DFT results

orthorhombic MnFePtNi in Pmmm, biaxially strained by -1.5% in the (010) plane | PBE (remark: not the ground state) | magnetic moment: 1.4 μB per atom
hexagonal KPb2PCl2 in P-6m2 | PET-MAD-S 1.6 (machine-learned potential) | enthalpy of formation: -1.1 eV/atom
orthorhombic TmEu2Sn5 in Cmcm | PBE+U | enthalpy of formation: -0.6 eV/atom
TiSnSe4 in P3m1, +0.75% uniaxial strain along [0001] | PBE+D3(BJ) | volume per atom: 24 A^3/atom
BiSb3Se6, isolated sheet, biaxially strained in plane by +2.25% | MS2 | electron affinity (EA): 5.2 eV
orthorhombic Sr6SiGeO2 in Pmma, Pmma atomic arrangement with 33% mixed pairs | PBE | E − E(Imm2 ordering): -0.054 meV atom⁻¹
enargite Cu3AsS4, biaxially strained by +1% in the (001) plane | PBE+D3(BJ) | volume per atom: 18 A^3/atom [observed: unstrained Cu3AsS4 (Pmn21): volume = 18.37 Å³/atom (diffraction)]
trigonal Mo4S5Se3 in P3m1, biaxially strained by -1.2% in the (0001) plane | PBE+D3(BJ) | out-of-plane strain ε⊥ for the (0001) orientation: 0.451 %